With CHGNet 0.3.0+D3(BJ) (machine-learned potential), we obtain for CuAu-ordered Ga<sub>2</sub>AsSb (-0.5% [001] uniaxial strain) a mean atomic volume of 25.2 A^3/atom. In experiments on TiCu (P4/nmm), the volume is 14.22 Å³/atom (diffraction). Calculations on γ-TiCu with PBE yield a mean atomic volume of 14.5 A^3/atom. Calculations on SnMoSe4 (space group P2/m) with rev-vdW-DF2 yield a mean atomic volume of 23.5 A^3/atom. With PBEsol, we obtain for MgZn2O3 (space group P-3m1) (+3% biaxial strain in the (0001) plane) a mean atomic volume of 10.0 A^3/atom. With SevenNet-l3i5 (machine-learned potential), we obtain for Mg2Hf3O8 (space group P63mc) a mean atomic volume of 12.6 A^3/atom. With PBEsol, we obtain for HfZrTi2O8 (space group C222) a mean atomic volume of 12.7 A^3/atom. With rev-vdW-DF2, we obtain for Hg2Sb2O5 (space group P-3m1) a mean atomic volume of 15.2 A^3/atom. With EAM (force field), we obtain for W<sub>5</sub>Ni (space group Cmmm) (7.5 GPa) a mean atomic volume of 15.0 A^3/atom. With PBEsol, we obtain for In<sub>2</sub>CO (space group P-6m2) a mean atomic volume of 15.7 A^3/atom. With MACE-MPA-0 (machine-learned potential), we obtain for CaOsO<sub>2</sub>Se (space group P4/mmm) a mean atomic volume of 16.3 A^3/atom. With PET-MAD-S 1.6 (machine-learned potential), we obtain for Si2CN4 (space group Aea2) (-2.4% biaxial strain in the (001) plane) a mean atomic volume of 12.6 A^3/atom. With PET-MAD-S 1.6 (machine-learned potential), we obtain for InBAsSb (space group R3m) a mean atomic volume of 23.0 A^3/atom. Experiment gives unstrained Li3SbO4 (P2/c) a volume of 9.49 Å³/atom (293 K, diffraction). With PET-OMAD-S (machine-learned potential), we obtain for lithium orthoantimonate (Li<sub>3</sub>SbO<sub>4</sub>) (space group I4/mmm) ((001) biaxial strain, ε = +1.6%) a mean atomic volume of 9.4 A^3/atom. Measurements on GeSe (Pnma) find a volume of 22.57 Å³/atom (diffraction). With rVV10, we obtain for α-GeSe (space group Pnma) a mean atomic volume of 24.9 A^3/atom. Measurements on PbZrO3 (Pbam) find a volume of 14.27 Å³/atom (100 K, diffraction). Calculations on PZO (PbZrO<sub>3</sub>) (space group I4/m) with PBEsol yield a mean atomic volume of 17.0 A^3/atom. With optB86b-vdW, we obtain for PdAgAuIn (space group P3m1) a mean atomic volume of 18.0 A^3/atom. Experimentally, ZrMo2 (Fd-3m) has a volume of 17.92 Å³/atom (diffraction). Calculations on C15 ZrMo2 (space group Fd-3m) with r2SCAN yield a mean atomic volume of 18.3 A^3/atom. With r²SCAN+rVV10, we obtain for Sb<sub>4</sub>S<sub>3</sub>Te<sub>3</sub> (space group C2/m) a mean atomic volume of 29.3 A^3/atom. Calculations on WMo (space group Cmmm) with PBEsol yield a mean atomic volume of 15.5 A^3/atom. With PBE+U, we obtain for Mg4MnO6 (space group R-3c) a mean atomic volume of 10.4 A^3/atom. With PBE+U, we obtain for Hg2VO4 (space group Fd-3m) a mean atomic volume of 15.0 A^3/atom. Calculations on YPdZnAl (space group F-43m) with MACE-MPA-0 (machine-learned potential) yield a mean atomic volume of 18.4 A^3/atom. Calculations on orthorhombic magnesium silicon nitride ((010) biaxial strain, ε = +3%) with LDA yield a mean atomic volume of 10.9 A^3/atom. Measurements on KMgF3 (Pm-3m) find a volume of 12.67 Å³/atom (diffraction). Calculations on cubic perovskite KMgF3 (space group Pm-3m) with PBE yield a mean atomic volume of 13.2 A^3/atom.